Task: estimate the r2SCAN result for Ti₃VB₄ (Cm, monoclinic) (uniaxial [100] strain of +1.5%).
Answer: density of states N(E) averaged over approximately EF ± 0.2 eV 0.447 states/eV per atom, total energy per atom referenced to zero strain 2.718 meV per atom and axial stress under uniaxial loading (tensile positive) 5.943 GPa

Q: What does LDA give for MgHg2Zn2S5 (C2221) (remark: doubtful: it includes the strain energy of another functional's geometry)?
A: The E_f is -0.7 eV/atom.

Q: What does TPSS give for PdNiSi (P4/nmm)?
A: The density of states N(E) averaged over approximately EF ± 0.2 eV is 0.137 states/eV per atom.

Q: What does r2SCAN+D3(BJ) give for C₃S₈ (P1̄, triclinic) (at 3 GPa)?
A: The mean atomic volume is 18 Å³ per atom.
Measurements on C3S8 (P-1) at ambient pressure find a volume of 20.98 Å³/atom (diffraction).